{"formula": "BeAl2SiN4", "sg": "I-42m", "xc": "at 0 K, r2SCAN", "maximum clamped Pockels coefficient r^S [pm/V]": 0.79, "maximum clamped n³r/ε (ε along the applied field) [pm/V]": 0.81, "clamped (n³r)_max [pm/V]": 7.0}
{"formula": "La2PSi", "sg": "Cmcm, No. 63", "xc": "DFT-LDA", "pressure coefficient of the highest zone-center phonon frequency [cm⁻¹ per GPa]": 6.66, "mode Grüneisen parameter of the highest-frequency zone-center phonon": 1.60, "pressure slope dν/dP of the highest-wavenumber Raman band [cm⁻¹ per GPa]": 6.66, "lowest mode Grüneisen parameter among Γ-point phonons above 50 cm⁻¹": -0.53, "B (hydrostatic compression) [GPa]": 76, "highest Γ-point phonon frequency without LO–TO splitting [cm-1]": 315}
{"formula": "Zn2GeS4", "sg": "I-42m", "xc": "r²SCAN", "volume per atom [A^3/atom]": 21.2}
{"formula": "(21-30)-oriented hexagonal AlPdTb surface", "xc": "r²SCAN", "E_surf [J m⁻²]": 1.41}
{"formula": "Pd7Te", "sg": "Fm-3m, No. 225", "xc": "GGA-PBEsol", "formation energy per atom [eV atom⁻¹]": -0.14}
{"formula": "Cd4K3Pt4", "sg": "I-43m, No. 217", "xc": "r²SCAN", "ρph(300 K) along the best-conducting direction (r2SCAN) [μΩ·cm]": 35.17}
{"formula": "IrSbTe", "sg": "P213", "xc": "AMSET without the carriers' screening of phonons (r2SCAN's bands fitted to HSE06's, with spin-orbit coupling)", "AMSET-calculated electron mobility μe at 600 K [cm²/Vs]": 38, "n-type PF_max at 600 K calculated with AMSET [μW/(cm K²)]": 26.4, "n-type Seebeck coefficient S (10¹⁹ cm⁻³, 600 K, AMSET) [μV K⁻¹]": -379, "zT_max (n-type, 600 K, assumed κ_lat)": 0.73, "second-best-axis μn at 600 K computed with AMSET [cm²/Vs]": 38, "polar optical phonon scattering rate of electrons in the pure crystal at 600 K [per ps]": 47.3}
{"formula": "LaN5Zr4", "sg": "I4/m, No. 87", "xc": "r²SCAN", "net magnetization [μB/atom]": 0.00}
{"formula": "AsBa", "sg": "P-62m, No. 189", "xc": "r²SCAN", "r2SCAN-BTE κl ∥ a at room temperature [W/m·K]": 2.23, "b-axis lattice thermal conductivity at room temperature from the Boltzmann transport equation with r2SCAN [W/m·K]": 2.23, "lattice thermal conductivity κL in the c direction at room temperature from the phonon BTE with the r2SCAN functional [W/m·K]": 2.10, "Λ at κ_cum/κL = 0.5 (r2SCAN phonon BTE, 300 K) [nm]": 21.1, "average lattice thermal conductivity κL at room temperature without isotope scattering (Boltzmann transport equation, r2SCAN) [W/m·K]": 2.19, "relative weight of four-phonon processes in the scattering of heat-conducting phonons at room temperature (r2SCAN Boltzmann transport) [%]": 7.6}
{"formula": "double perovskite In2MnNiO6", "xc": "r2SCAN+U with the gap of HSE06, with independent particles", "imaginary part of the film's refractive index at 248 nm": 1.14, "refractive index n of the film at 248 nm": 2.47}
{"formula": "CdPd3Zr2", "sg": "P4mm, No. 99", "xc": "r²SCAN", "electron-phonon resistivity at room temperature along the direction of highest conductivity [μΩ·cm]": 26.04}
{"formula": "AgZn2BO4", "sg": "I-42m", "xc": "derived from AMSET without the carriers' screening of phonons (r2SCAN's bands fitted to HSE06's, with spin-orbit coupling), and from the phonons' Boltzmann equation (r2SCAN)", "maximum n-type thermoelectric figure of merit at 600 K (κL scaled from 300 K)": 0.0441}
{"formula": "SrPd5", "sg": "P6/mmm", "case": "(11-21) surface", "xc": "r2SCAN+rVV10", "workfunction [eV]": 4.28}
{"formula": "α-hafnium metal", "xc": "r²SCAN", "mass density [g/cm³]": 13.32, "signed distance to the hull of all other phases (positive above) [meV per atom]": 0, "cohesive energy [eV atom⁻¹]": 6.43, "total DOS at the Fermi energy [per eV per atom]": 0.62, "experimental value": "density 13.1 g/cm³ (hex), cohesive energy 619.4 kJ/mol"}
{"formula": "(110)-oriented alpha-caesium chloride surface", "sg": "Pm-3m, No. 221", "xc": "r²SCAN", "valence band maximum below the vacuum level [eV]": 5.68, "experimental value": "CsCl (Pm-3m): ionisation energy 7.71 eV (photoelectric threshold)"}
{"formula": "F6Mg2Mn", "sg": "P-31m, No. 162", "xc": "Boltzmann equation in r2SCAN", "relative coherence contribution to the lattice thermal conductivity at room temperature (BTE, r2SCAN) [%]": 5.19, "mean fractional phonon linewidth ⟨Γ/ω⟩ at room temperature from r²SCAN [%]": 1.7}
{"formula": "Mg3CdO4", "sg": "Cm", "case": "(010) surface", "xc": "r²SCAN", "E_surf [J m⁻²]": 1.28}
{"formula": "MnFeSi2", "sg": "P21", "xc": "OFR2", "volume per atom [A^3/atom]": 10.9}
{"formula": "Al4NiRu3", "sg": "Pmmm, No. 47", "xc": "r²SCAN", "net magnetization [μB/atom]": 0.00}
{"formula": "ErCoC", "sg": "P42/mmc", "xc": "r²SCAN", "shear modulus [GPa]": 70, "Young's modulus E [GPa]": 180}
{"formula": "3R beta-cuprous thiocyanate", "xc": "r2SCAN+rVV10", "net magnetization [μB/atom]": 0.00}
{"formula": "CaHgSi2P4", "sg": "I-4", "xc": "r²SCAN", "mass density [g/cm³]": 3.94, "signed distance to the hull of all other phases (positive above) [meV per atom]": 87, "cohesive energy [eV atom⁻¹]": 3.57}
{"formula": "orthorhombic beryllium silicon nitride", "sg": "Pna21, No. 33", "xc": "HSE", "volume per atom [A^3/atom]": 8.3, "experimental value": "volume 8.36 Å³/atom (diffraction)"}
{"formula": "GeIr", "sg": "Pnma, No. 62", "xc": "r2SCAN+rVV10", "shear modulus [GPa]": 71, "Young's modulus E [GPa]": 189}
{"formula": "low-temperature La2O6W", "xc": "r²SCAN", "net magnetization [μB/atom]": 0.00}
{"formula": "Co3Sc2Ta", "sg": "Cmmm, No. 65", "xc": "r2SCAN+rVV10", "formation energy per atom [eV atom⁻¹]": -0.30}
{"formula": "MgCd2O3", "sg": "Cmc21", "xc": "r²SCAN", "r2SCAN-BTE κl ∥ a at room temperature [W/m·K]": 6.74, "b-axis lattice thermal conductivity at room temperature from the Boltzmann transport equation with r2SCAN [W/m·K]": 8.32, "lattice thermal conductivity κL in the c direction at room temperature from the phonon BTE with the r2SCAN functional [W/m·K]": 11.18, "Λ at κ_cum/κL = 0.5 (r2SCAN phonon BTE, 300 K) [nm]": 74.0, "average lattice thermal conductivity κL at room temperature without isotope scattering (Boltzmann transport equation, r2SCAN) [W/m·K]": 8.99, "relative weight of four-phonon processes in the scattering of heat-conducting phonons at room temperature (r2SCAN Boltzmann transport) [%]": 10.5}
{"formula": "FeMg14O16V", "sg": "Pmmm, No. 47", "xc": "r2SCAN+U", "incompressibility [GPa]": 169}
{"formula": "antiperovskite CSnY3", "xc": "r2SCAN, quasi-harmonic to first order", "mean linear thermal expansion coefficient at room temperature from r2SCAN [ppm/°C]": 8.81, "mean linear CTE (300–1000 K, r2SCAN) [ppm/°C]": 9.5, "r2SCAN-calculated mean Grüneisen constant at room temperature": 1.38, "r2SCAN thermal pressure coefficient at room temperature [MPa/K]": 2.26}
{"formula": "(0001)-oriented hexagonal pentaniobium trisilicide surface", "xc": "r²SCAN", "workfunction [eV]": 3.61}
{"formula": "NaLiZnS2", "sg": "P3m1", "xc": "r2SCAN+rVV10", "shear modulus [GPa]": 29, "Young's modulus E [GPa]": 72.1}
{"formula": "AlGeMnO5", "sg": "Pnnm, No. 58", "xc": "r2SCAN+U", "volume per atom [A^3/atom]": 12.2}